First-principles data

## rock-salt rubidium fluoride
r2SCANh results
isotropic modulus of rigidity: 14.3 GPa
Young's modulus of a randomly oriented polycrystal: 37.3 GPa
aggregate Poisson's ratio: 0.299
single-crystal elastic constant C11: 66.0 GPa
single-crystal elastic constant C12: 13.4 GPa
single-crystal elastic constant C13: 13.4 GPa
expt.: shear modulus 13 GPa (rocksalt), Young's modulus 33.35 GPa (NaCl structure, polycrystal, 298 K, Voigt-Reuss-Hill average of single-crystal constants, from single-crystal elastic constants), Poisson's ratio 0.303 (rock salt, single crystal, 300 K, Hill average from single-crystal constants, ultrasonic pulse), C11 55.2 GPa (NaCl type, single crystal, 298 K), C12 12.5 GPa (rock salt, single crystal)

## Fe3Al in Fm-3m
rev-vdW-DF2 results
isotropic modulus of rigidity: 79.7 GPa
Young's modulus of a randomly oriented polycrystal: 209 GPa
aggregate Poisson's ratio: 0.311
single-crystal elastic constant C11: 226 GPa
single-crystal elastic constant C12: 164 GPa
single-crystal elastic constant C13: 164 GPa
expt.: Young's modulus 140 GPa, C11 179 GPa (sound velocities), C12 131 GPa (sound velocities)

## orthorhombic CaZrO3 in Pnma
r2SCAN+rVV10 results
isotropic modulus of rigidity: 94.3 GPa
Young's modulus of a randomly oriented polycrystal: 238 GPa
aggregate Poisson's ratio: 0.262
single-crystal elastic constant C11: 317 GPa
single-crystal elastic constant C12: 93.4 GPa
single-crystal elastic constant C13: 122 GPa
expt.: Young's modulus 180 GPa (ceramic)

## tiemannite (mercury(II) selenide)
MS2 results
isotropic modulus of rigidity: 13.4 GPa
Young's modulus of a randomly oriented polycrystal: 36.8 GPa
aggregate Poisson's ratio: 0.378
single-crystal elastic constant C11: 59.5 GPa
single-crystal elastic constant C12: 45.4 GPa
single-crystal elastic constant C13: 45.4 GPa
expt.: shear modulus 14.8 GPa (isotropic average of measured elastic constants), Poisson's ratio 0.361 (isotropic average of measured elastic constants), C11 62.2 GPa (zinc blende, 292 K, ultrasound), C12 46.4 GPa (ultrasonic)

## CoP3 (cobalt triphosphide) in Im-3
PBEsol results
isotropic modulus of rigidity: 123 GPa
Young's modulus of a randomly oriented polycrystal: 297 GPa
aggregate Poisson's ratio: 0.204
single-crystal elastic constant C11: 345 GPa
single-crystal elastic constant C12: 78.0 GPa
single-crystal elastic constant C13: 78.0 GPa

## Al2Co3Si3O12 garnet
optB88-vdW results
isotropic modulus of rigidity: 87.4 GPa
Young's modulus of a randomly oriented polycrystal: 225 GPa
aggregate Poisson's ratio: 0.286
single-crystal elastic constant C11: 296 GPa
single-crystal elastic constant C12: 114 GPa
single-crystal elastic constant C13: 114 GPa

## NaCrSi2O6 in C2/c
PBE+D3 results
isotropic modulus of rigidity: 72.4 GPa
Young's modulus of a randomly oriented polycrystal: 181 GPa
aggregate Poisson's ratio: 0.251
single-crystal elastic constant C11: 221 GPa
single-crystal elastic constant C12: 88.4 GPa
single-crystal elastic constant C13: 58.0 GPa

## MnB4 (manganese tetraboride) in P21/c
vdW-DF2 results
isotropic modulus of rigidity: 219 GPa
Young's modulus of a randomly oriented polycrystal: 502 GPa
aggregate Poisson's ratio: 0.149
single-crystal elastic constant C11: 463 GPa
single-crystal elastic constant C12: 72.5 GPa
single-crystal elastic constant C13: 73.8 GPa

## LiH (lithium hydride) in Fm-3m
r2SCAN+rVV10 results
isotropic modulus of rigidity: 45.1 GPa
Young's modulus of a randomly oriented polycrystal: 95.9 GPa
aggregate Poisson's ratio: 0.0637
single-crystal elastic constant C11: 85.5 GPa
single-crystal elastic constant C12: 12.2 GPa
single-crystal elastic constant C13: 12.2 GPa
expt.: shear modulus 36.5 GPa (polycrystal, 298 K, 7Li isotope, Voigt average of single-crystal constants, ultrasound), Young's modulus 77.6 GPa (powder, ultrasonic pulse-echo), Poisson's ratio 0.089 (powder, ultrasonic pulse-echo), C11 67.5 GPa (NaCl type, single crystal, 298 K, 7Li isotope, ultrasonic), C12 14.8 GPa (NaCl type, single crystal, 298 K, 7Li isotope, ultrasonic)

## rock-salt KCl in Fm-3m
HSE06 results
isotropic modulus of rigidity: 9.75 GPa
Young's modulus of a randomly oriented polycrystal: 24.6 GPa
aggregate Poisson's ratio: 0.263
single-crystal elastic constant C11: 39.0 GPa
single-crystal elastic constant C12: 6.4 GPa
single-crystal elastic constant C13: 6.4 GPa
expt.: shear modulus 10 GPa, Young's modulus 23 GPa (polycrystal, 298 K), Poisson's ratio 0.276 (rock salt, single crystal, 297 K, Hill average of single-crystal elastic constants, resonance), C11 40.9 GPa (single crystal, 298 K), C12 6.9 GPa (295 K)

## fluorite calcium difluoride
optB86b-vdW results
isotropic modulus of rigidity: 41.4 GPa
Young's modulus of a randomly oriented polycrystal: 107 GPa
aggregate Poisson's ratio: 0.290
single-crystal elastic constant C11: 164 GPa
single-crystal elastic constant C12: 44.9 GPa
single-crystal elastic constant C13: 44.9 GPa
expt.: shear modulus 42.58 GPa (fluorite, 298 K, Hill average of single-crystal constants, pulse ultrasonic), Young's modulus 111 GPa (polycrystal, conventional grain size), Poisson's ratio 0.29 (fluorite, isotropic polycrystal average), C11 164 GPa (single crystal, 300 K), C12 45 GPa

## Ti2GaN in P63/mmc
MS2 results
isotropic modulus of rigidity: 121 GPa
Young's modulus of a randomly oriented polycrystal: 295 GPa
aggregate Poisson's ratio: 0.216
single-crystal elastic constant C11: 332 GPa
single-crystal elastic constant C12: 83.5 GPa
single-crystal elastic constant C13: 107 GPa

## Fe2Ca3Si3O12 in Ia-3d
LDA results
isotropic modulus of rigidity: 85.1 GPa
Young's modulus of a randomly oriented polycrystal: 217 GPa
aggregate Poisson's ratio: 0.276
single-crystal elastic constant C11: 286 GPa
single-crystal elastic constant C12: 99.0 GPa
single-crystal elastic constant C13: 99.0 GPa
expt.: shear modulus 90 GPa (andradite garnet), C11 289 GPa (andradite, garnet, single crystal, 298 K, 96 mol% andradite), C12 92 GPa (andradite, garnet, single crystal, 298 K, 96 mol% andradite)

## UO2 (uranium(IV) oxide) in Fm-3m
r2SCAN0 results
isotropic modulus of rigidity: 95.8 GPa
Young's modulus of a randomly oriented polycrystal: 251 GPa
aggregate Poisson's ratio: 0.310
single-crystal elastic constant C11: 411 GPa
single-crystal elastic constant C12: 125 GPa
single-crystal elastic constant C13: 125 GPa
expt.: shear modulus 87 GPa (cubic, 293 K, polycrystal average from single-crystal data), Young's modulus 192 GPa (ceramic), Poisson's ratio 0.3 (typical ceramic), C11 396 GPa (fluorite, single crystal), C12 121 GPa (single crystal, 300 K)

## rock-salt titanium(IV) carbide
HSE06 results
isotropic modulus of rigidity: 207 GPa
Young's modulus of a randomly oriented polycrystal: 496 GPa
aggregate Poisson's ratio: 0.202
single-crystal elastic constant C11: 556 GPa
single-crystal elastic constant C12: 138 GPa
single-crystal elastic constant C13: 138 GPa
expt.: shear modulus 178 GPa (ceramic, 96% dense, pulse-echo ultrasonic), Young's modulus 450 GPa, Poisson's ratio 0.19 (bulk value), C11 500 GPa (NaCl structure), C12 113 GPa

## ThO2 (thorium oxide) in Fm-3m
HSE06 results
isotropic modulus of rigidity: 98.0 GPa
Young's modulus of a randomly oriented polycrystal: 254 GPa
aggregate Poisson's ratio: 0.293
single-crystal elastic constant C11: 384 GPa
single-crystal elastic constant C12: 115 GPa
single-crystal elastic constant C13: 115 GPa
expt.: shear modulus 97.2 GPa (single crystal, 298 K, Voigt-Reuss-Hill average of ultrasonic single-crystal constants), Young's modulus 239 GPa (ceramic, 298 K, extrapolated to zero porosity), Poisson's ratio 0.297 (polycrystal, 298 K, resonance), C11 367 GPa (fluorite, single crystal), C12 106 GPa (cubic, single crystal, 298 K)

## RbTiO(PO4) (RTP) in Pna21
r2SCAN+D3 results
isotropic modulus of rigidity: 56.7 GPa
Young's modulus of a randomly oriented polycrystal: 141 GPa
aggregate Poisson's ratio: 0.245
single-crystal elastic constant C11: 172 GPa
single-crystal elastic constant C12: 45.1 GPa
single-crystal elastic constant C13: 50.7 GPa

## CuH in P63mc
PBE+D3 results
isotropic modulus of rigidity: 36.1 GPa
Young's modulus of a randomly oriented polycrystal: 99.0 GPa
aggregate Poisson's ratio: 0.369
single-crystal elastic constant C11: 174 GPa
single-crystal elastic constant C12: 104 GPa
single-crystal elastic constant C13: 102 GPa

## strontianite (strontium carbonate) in Pnma
vdW-DF-cx results
isotropic modulus of rigidity: 32.0 GPa
Young's modulus of a randomly oriented polycrystal: 82.1 GPa
aggregate Poisson's ratio: 0.282
single-crystal elastic constant C11: 72.3 GPa
single-crystal elastic constant C12: 32.2 GPa
single-crystal elastic constant C13: 44.1 GPa
expt.: shear modulus 31 GPa (Brillouin scattering)

## eta-Ni3Ti
vdW-DF3-opt2 results
isotropic modulus of rigidity: 103 GPa
Young's modulus of a randomly oriented polycrystal: 264 GPa
aggregate Poisson's ratio: 0.285
single-crystal elastic constant C11: 353 GPa
single-crystal elastic constant C12: 140 GPa
single-crystal elastic constant C13: 119 GPa

## rock-salt hafnium(III) nitride
PBE0 results
isotropic modulus of rigidity: 169 GPa
Young's modulus of a randomly oriented polycrystal: 425 GPa
aggregate Poisson's ratio: 0.255
single-crystal elastic constant C11: 626 GPa
single-crystal elastic constant C12: 122 GPa
single-crystal elastic constant C13: 122 GPa
expt.: shear modulus 202 GPa (cubic), Young's modulus 498 GPa (rock salt, orientation average from single-crystal elastic constants), Poisson's ratio 0.25 (cubic), C11 679 GPa (rock salt), C12 119 GPa (rock salt)

## α-BIBO in C2
BLYP results
remark: it relaxed far from the starting structure
isotropic modulus of rigidity: 23.4 GPa
Young's modulus of a randomly oriented polycrystal: 60.3 GPa
aggregate Poisson's ratio: 0.288
single-crystal elastic constant C11: 144 GPa
single-crystal elastic constant C12: 68.0 GPa
single-crystal elastic constant C13: 57.0 GPa

## K2Cd(CN)4 in Fd-3m
rVV10 results
isotropic modulus of rigidity: 2.16 GPa
Young's modulus of a randomly oriented polycrystal: 6.23 GPa
aggregate Poisson's ratio: 0.444
single-crystal elastic constant C11: 22.8 GPa
single-crystal elastic constant C12: 16.5 GPa
single-crystal elastic constant C13: 16.5 GPa

## ZrSiS (zirconium silicon sulfide) in P4/nmm
BLYP results
isotropic modulus of rigidity: 71.7 GPa
Young's modulus of a randomly oriented polycrystal: 175 GPa
aggregate Poisson's ratio: 0.222
single-crystal elastic constant C11: 227 GPa
single-crystal elastic constant C12: 53.4 GPa
single-crystal elastic constant C13: 70.8 GPa

## rutile nickel difluoride in P42/mnm
rVV10 results
isotropic modulus of rigidity: 35.9 GPa
Young's modulus of a randomly oriented polycrystal: 97.9 GPa
aggregate Poisson's ratio: 0.362
single-crystal elastic constant C11: 133 GPa
single-crystal elastic constant C12: 114 GPa
single-crystal elastic constant C13: 92.2 GPa
expt.: shear modulus 45.9 GPa (rutile, 300 K, Hill average from single-crystal elastic constants, ultrasonic pulse), Poisson's ratio 0.331 (rutile, 300 K, Hill average from single-crystal elastic constants, ultrasonic pulse), C11 145 GPa (300 K, ultrasonic pulse superposition), C12 110.4 GPa (300 K, ultrasonic pulse superposition), C13 90.9 GPa (300 K, ultrasonic pulse superposition)

## W5B21 in P63/m
r2SCANh results
remark: perhaps far from converged in the k-mesh
isotropic modulus of rigidity: 263 GPa
Young's modulus of a randomly oriented polycrystal: 611 GPa
aggregate Poisson's ratio: 0.161

## AlB2-type vanadium diboride
r2SCANh results
isotropic modulus of rigidity: 269 GPa
Young's modulus of a randomly oriented polycrystal: 625 GPa
aggregate Poisson's ratio: 0.162
single-crystal elastic constant C11: 747 GPa
single-crystal elastic constant C12: 129 GPa
single-crystal elastic constant C13: 124 GPa
expt.: Young's modulus 510 GPa

## NaI in Fm-3m
r2SCAN+rVV10 results
isotropic modulus of rigidity: 11.0 GPa
Young's modulus of a randomly oriented polycrystal: 27.6 GPa
aggregate Poisson's ratio: 0.256
single-crystal elastic constant C11: 40.9 GPa
single-crystal elastic constant C12: 7.9 GPa
single-crystal elastic constant C13: 7.9 GPa
expt.: shear modulus 8.6 GPa (rock salt, single crystal, 295 K, Hill average of single-crystal constants, ultrasonic pulse), Young's modulus 22 GPa, Poisson's ratio 0.261 (rock salt, single crystal, 300 K, Hill average of single-crystal constants, resonance), C11 30.1 GPa (single crystal), C12 9 GPa (single crystal)

## Os in P63/mmc
r2SCAN results
isotropic modulus of rigidity: 280 GPa
Young's modulus of a randomly oriented polycrystal: 691 GPa
aggregate Poisson's ratio: 0.232
single-crystal elastic constant C11: 786 GPa
single-crystal elastic constant C12: 240 GPa
single-crystal elastic constant C13: 235 GPa
expt.: shear modulus 275.2 GPa (single crystal, Hill average of measured single-crystal constants), Young's modulus 620 GPa (hexagonal, 298 K), Poisson's ratio 0.25 (hcp, 298 K, annealed), C11 749.5 GPa (single crystal, 300 K), C12 229.9 GPa (single crystal, 300 K), C13 217.8 GPa (single crystal, 300 K)

## corundum-type dititanium trioxide
r2SCAN results
isotropic modulus of rigidity: 96.7 GPa
Young's modulus of a randomly oriented polycrystal: 255 GPa
aggregate Poisson's ratio: 0.316
single-crystal elastic constant C11: 357 GPa
single-crystal elastic constant C12: 159 GPa
single-crystal elastic constant C13: 183 GPa
expt.: shear modulus 94.51 GPa (α-Al2O3 type, 296 K, Hill average of single-crystal constants, ultrasonic pulse), Poisson's ratio 0.302 (α-Al2O3 type, 296 K, Hill average of single-crystal constants, ultrasonic pulse)

## infinite-layer NiLaO2
r2SCAN results
isotropic modulus of rigidity: 72.9 GPa
aggregate Poisson's ratio: 0.301
single-crystal elastic constant C11: 323 GPa
single-crystal elastic constant C12: 141 GPa
single-crystal elastic constant C13: 68.0 GPa
single-crystal elastic constant C44: 46.3 GPa

## mullite-type Ga4Bi2O9
r2SCAN results
isotropic modulus of rigidity: 57.4 GPa
Young's modulus of a randomly oriented polycrystal: 145 GPa
aggregate Poisson's ratio: 0.267
single-crystal elastic constant C11: 144 GPa
single-crystal elastic constant C12: 77.4 GPa
single-crystal elastic constant C13: 60.5 GPa